Computed values

HSE06 predicts that Y,Ce-codoped polar orthorhombic (Pca2_1) HfO$_{2}$ with Y on 12.5% and Ce on 6.25% of the cation sites and compensating vacancies on 3.12% of the O sites (zero external stress, random alloy modelled by one Hf$_{26}$Y$_{4}$Ce$_{2}$O$_{62}$ SQS) (remark: not checked against measurements; the polar phase is strongly distorted) has a computed band gap (counting any defect levels) of 3.66 eV. PBEsol with spin-orbit coupling predicts that monolayer GeS (SnS type) (biaxially strained by +2%, initialized in a polar state and then relaxed) (remark: not checked against measurements) has a computed band gap of 1.54 eV. r2SCAN+rVV10 predicts that the (31$\bar{4}$0)-plane 180° domain wall of wz-BN (at +4% biaxial strain transverse to the polar axis, IDB* domain wall, kink-to-kink distance 3½ cells, step carried by the kinks already present) (remark: not checked against measurements; small changes of the gap are unreliable) has a computed band gap (of a single domain, on the supercell's k-mesh) of 5.97 eV, a computed band gap (with the walls, on the supercell's k-mesh) of 5.89 eV, a VBM position relative to the single-domain VBM of 0.00 eV and a conduction band edge relative to a single domain's of -0.08 eV. LDA predicts that perovskite SrTiO3 with 1 Na for Sr and 1 F for O in 4 formula units (lowest arrangement found, stress-free, space group Cm) (remark: not checked against measurements) has a computed band gap of 1.99 eV. rev-vdW-DF2 with spin-orbit coupling gives an antiparallel bilayer of SnS2 on GaSe in AbbA CbA stacking (sites lettered from the bottom, anions in capitals, strained to a common lattice) (remark: not checked against measurements) a computed band gap of 0.54 eV. LDA gives rutile-structured TiO$_{2}$ with 2 scandium substituted for titanium and 1 missing oxygen atom per 8 formula units (most stable configuration found, (101)-oriented film pseudomorphic on MoO$_{2}$, P1 symmetry) (remark: not checked against measurements) a computed band gap of 2.34 eV. DD-PBE0 on r2SCAN+rVV10 geometries predicts that perovskite BaTiO3 with 1 Si for Ti in 8 formula units (stress-free, space group Cm) (remark: not checked against measurements; functionals give different space groups) has a computed band gap of 3.43 eV. HSE06 predicts that La,Al-codoped polar orthorhombic (Pca2_1) ZrO$_{2}$ with La on 6.25% and Al on 6.25% of the cation sites and compensating vacancies on 3.12% of the O sites (zero external stress, random alloy modelled by one Zr$_{28}$La$_{2}$Al$_{2}$O$_{62}$ SQS) (remark: not checked against measurements; the polar phase is strongly distorted) has a computed band gap (counting any defect levels) of 5.32 eV. r2SCAN+rVV10 gives CdTiO3 [Pna21] (remark: this method missed its lab check) a computed band gap of 2.78 eV. Experimentally, CdTiO3 (Pnma) has a band gap of 2.8 eV (powder, diffuse reflectance). r2SCAN predicts that O-deficient, Ca-doped monoclinic HfO$_{2}$ (P21/c), 3.12% of cation sites holding Ca and 1.56% of O sites empty for charge neutrality (epitaxially strained to the (001) plane of the polar phase at -1% biaxial strain, in its own lowest-energy orientation, single Hf$_{31}$CaO$_{63}$ SQS) (remark: not checked against measurements) has a computed band gap (counting any defect levels) of 4.39 eV. DD-PBE0 on r2SCAN+rVV10 geometries gives rutile-structured TiO$_{2}$ with 2 lutetium substituted for titanium and 1 missing oxygen atom per 8 formula units (minimum-energy arrangement among those tried, cell and ions relaxed to zero stress, Imm2) (remark: not checked against measurements; 4f levels left out) a computed band gap of 4.15 eV. r2SCAN+rVV10 predicts that Ti-site co-substituted SrTiO$_{3}$ perovskite (1 In + 1 Ta, 8-f.u. cell) (minimum-energy configuration among those examined, symmetry P1, at zero applied stress) (remark: not checked against measurements; functionals give different space groups) has a computed band gap of 2.37 eV. r2SCAN+rVV10 predicts that O-deficient, Sr-doped monoclinic HfO$_{2}$ (P21/c), 6.25% of cation sites holding Sr and 3.12% of O sites empty for charge neutrality (zero external stress, random alloy modelled by one Hf$_{30}$Sr$_{2}$O$_{62}$ SQS) (remark: not checked against measurements) has a computed band gap (counting any defect levels) of 3.98 eV. HSE06 on r2SCAN+rVV10 geometries predicts that Si:HfO$_{2}$ in the non-polar Pbcn phase, 3.12% Si on cation sites (zero external stress, random alloy modelled by one Hf$_{31}$SiO$_{64}$ SQS) (remark: not checked against measurements) has a computed band gap (counting any defect levels) of 6.19 eV. HSE06 on r2SCAN+rVV10 geometries predicts that polar orthorhombic (Pca21) HfO$_{2}$ with La on 3.12% of the cation sites and F on 1.56% of the anion sites (no applied stress, one quasirandom Hf$_{31}$LaO$_{63}$F supercell, lowest-energy route found for polarity inversion of 32 f.u., path unconstrained) has a computed band gap (at the transition state) of 6.08 eV. LDA predicts that wurtzite-type GaN with neodymium substituted on 8.33% of the cation sites (zero external stress, random alloy modelled by one Ga$_{44}$Nd$_{4}$N$_{48}$ SQS) (remark: the same calculation in HSE06 missed its lab check; 4f levels left out) has a computed band gap (counting any defect levels) of 1.84 eV. PBEsol gives vacancy-compensated Sc-doped ZnO in the layered hexagonal phase, kept flat, with 4.17% Sc and 2.08% vacancies per cation site (zero external stress, random alloy modelled by one Zn$_{45}$Sc$_{2}$O$_{48}$ SQS) (remark: the same calculation in HSE06 missed its lab check) a computed band gap (counting any defect levels) of 0.99 eV. LDA predicts that halite-type GaN with ytterbium replacing 16.7% of the host cations (zero external stress, random alloy modelled by one Ga$_{40}$Yb$_{8}$N$_{48}$ SQS) (remark: the same calculation in HSE06 missed its lab check; 4f levels left out) has a computed band gap (counting any defect levels) of 1.32 eV. HSE06 on r2SCAN+rVV10 geometries predicts that wurtzite GaN with Zn on 8.33% of the cation sites and Hf on 8.33% of the cation sites (stress-free, one quasi-random Ga40Zn4Hf4N48 cell, lowest unconstrained path found for polarization reversal in 48 formula units) has a computed band gap (at the transition state) of 2.73 eV. HSE06 on r2SCAN+rVV10 geometries predicts that Zn/W co-substituted wurtzite AlN with cation-site fractions of 6.25% Zn and 2.08% W (zero stress, one Al$_{44}$Zn$_{3}$WN$_{48}$ SQS supercell, coherent switching path through the planar layered-hexagonal structure) has a computed band gap (at the transition state) of 2.07 eV. r2SCAN+rVV10 predicts that tetragonal (P42/nmc) ZrO2 with Nb on 12.5% of the cation sites and N on 6.25% of the anion sites (stress-free, one quasi-random Zr28Nb4O60N4 cell) (remark: not checked against measurements) has a computed band gap (counting any defect levels) of 3.37 eV. HSE06 on r2SCAN+rVV10 geometries gives wurtzite-type AlN with scandium substituted on 8.33% of the cation sites (film orientation (0001), biaxial strain -3%, one Al$_{44}$Sc$_{4}$N$_{48}$ SQS, switching path: uniform, via layered hexagonal) a computed band gap (at the transition state) of 3.98 eV. LDA gives wurtzite-type GaN with scandium substituted on 41.7% of the cation sites ((0001) film, 0% biaxial strain, one Ga$_{28}$Sc$_{20}$N$_{48}$ SQS) (remark: the same calculation in HSE06 missed its lab check) a computed band gap (counting any defect levels) of 2.76 eV. HSE06 on r2SCAN+rVV10 geometries gives Pca2₁ Hf$_{0.5}$Zr$_{0.5}$O$_{2}$:N (3.12% anion-site substitution, 1.56% of O sites vacant for charge compensation) ((001) film, 0% biaxial strain, one Hf$_{16}$Zr$_{16}$O$_{61}$N$_{2}$ SQS) (remark: not checked against measurements) a computed band gap (counting any defect levels) of 4.65 eV.